Computed values

According to rev-vdW-DF2, the (001) surface of Cr (chromium) (Im-3m, cubic) (t_film = 9.9 Å) (remark: doubtful) has a work function Φ of 4.4 eV. In experiments on Cr (Im-3m), the work function is 4.58 eV (zero-temperature intercept of linear fit in T).
According to r²SCAN, the (100) surface of strontium palladium germanide SrPd2Ge2 (I4/mmm, tetragonal) (t_film = 8.7 Å) has a work function Φ of 3.8 eV.
At the r²SCAN+rVV10 level, the (010) surface of platinum nickel silicide PtNiSi2 (Pmc2_1, orthorhombic) (t_film = 11.6 Å) shows a work function Φ of 4.8 eV.
According to GGA-PBEsol, a (001) film of strontium tin phosphide SrSnP (thickness ≈ 9 Å, indices referred to the ordered cell, Si substituted for the outermost Sn) has a work function Φ of 4.8 eV.
At the PW91 level, the (110) surface of iridium rhodium zinc germanide IrRhZnGe (F-43m, cubic) (t_film = 6.5 Å) shows a work function Φ of 4.9 eV.
At the GGA-PBE level, the (10-10) surface of Li-Ag-Zn compound Li6AgZn (R-3m, rhombohedral) (t_film = 5.2 Å) shows a work function Φ of 2.3 eV.
According to GGA-PBEsol, the (001) surface of C54 TiSi2 (Fddd) (8.6 Å film) has a work function Φ of 3.5 eV. When TiSi2 (Fddd) is measured, the work function is 4 eV.
According to GGA-PBEsol, the (010) surface of cobalt nickel silicide CoNiSi2 (Pmc2_1, orthorhombic) (t_film = 5.8 Å) has a work function Φ of 4.4 eV.
At the DFT-LDA level, a sheet of lead tin selenide PbSnSe3 (remark: doubtful) shows a work function Φ of 5.6 eV.
At the PBE+D3(BJ) level, a sheet of orthorhombic tungsten ditelluride (2 ML) (remark: doubtful: the result may have an error that comes from the set-up or the analysis) shows a work function Φ of 4.3 eV. Experimentally, WTe2 (Pmn21) has a work function of 4.9 eV ((001) face, laser ARPES).
According to PBE+D3(BJ), a sheet of 2H-TaS2 (P63/mmc) (2 layers) has a work function Φ of 5.9 eV. When TaS2 (P63/mmc) is measured, the work function is 5.6 eV.
According to WC, the InBAsBi (11-20) surface (R3m, rhombohedral) (t_film = 6.2 Å) (remark: doubtful) has a work function Φ of 4.5 eV.
According to vdW-DF, the (110) surface of CoNiB (Fmmm) (7.1 Å film) has a work function Φ of 4.6 eV.
At the r²SCAN level, the (001) surface of Ni-Al compound NiAl2 (Immm, orthorhombic) (t_film = 8.0 Å) shows a work function Φ of 4.2 eV.
According to GGA-PBEsol, the (11-20) surface of Pt-Cu compound PtCu2 (P-3m1, trigonal) (t_film = 6.7 Å) has a work function Φ of 4.7 eV.
At the GGA-PBE level, the PdNiGeSi (100) surface (Pmn2_1, orthorhombic) (t_film = 6.7 Å) shows a work function Φ of 4.5 eV.
According to GGA-PBE, a (10-10) film of ZrN (zirconium nitride) (around 8 angstroms thick, outermost zirconium swapped out for tantalum) has a work function Φ of 3.8 eV.
According to GGA-PBE, the neutral V_{Te} defect (next to 1 S) in a sheet of ordered HfTe1.5S1.5 (supercell of 32 atoms) (remark: doubtful) has a work function Φ of 5.0 eV.
According to GGA-PBE, the (10-10) surface of yttrium scandium nitride YSc2N3 (P-3m1, trigonal) (t_film = 5.7 Å) has a work function Φ of 3.7 eV.
According to GGA-PBE, the ordered NiGe0.5Si0.5 (010) surface (Pmc2_1, orthorhombic) (t_film = 11.5 Å) has a work function Φ of 4.4 eV.
At the GGA-PBE level, the (110) surface of Fe2CoPd (P4/mmm) (5.8 Å film) shows a work function Φ of 4.7 eV.
At the GGA-PBE level, the (10-10) surface of Ir2AlSi2 (P-3m1) (7.1 Å film) shows a work function Φ of 4.9 eV.
According to DFT-LDA, a (110) film of FeN (iron mononitride) (ca. 9 Å thick) has a work function Φ of 5.3 eV.
At the optB86b-vdW level, a sheet of TaSSe (P6_3mc, hexagonal) (2 ML) (remark: doubtful) shows a work function Φ of 5.7 eV.
According to GGA-PBEsol, the (100) surface of WMoO4 (Cmmm) (3.5 Å film) has a work function Φ of 5.8 eV.
At the GGA-PBEsol level, the (10-10) surface of titanium chromium nitride Ti2CrN3 (P-3m1, trigonal) (t_film = 10.3 Å) shows a work function Φ of 3.7 eV.
According to GGA-PBEsol, the (110) surface of FeRu (P4/mmm) (3.6 Å film) (remark: doubtful) has a work function Φ of 4.9 eV.
According to GGA-PBE, the (100) surface of hafnium germanide Hf3Ge2 (P4/mbm, tetragonal) (t_film = 7.1 Å) has a work function Φ of 4.0 eV.
According to GGA-PBE, the (110) surface of half-Heusler NiMnSb (F-43m) (10.4 Å film) has a work function Φ of 4.5 eV.
At the GGA-PBE level, the δ-TaNi3 (100) surface (t_film = 4.2 Å) shows a work function Φ of 4.9 eV.
According to GGA-PBE, the B19 WIr (001) surface (t_film = 4.9 Å) has a work function Φ of 5.1 eV.
At the r²SCAN level, the δ-tungsten mononitride (11-20) surface (P-6m2, hexagonal) (t_film = 10.0 Å) shows a work function Φ of 4.5 eV. Measurements on WN (phase not stated) find a work function of 5 eV (capacitor top electrode material).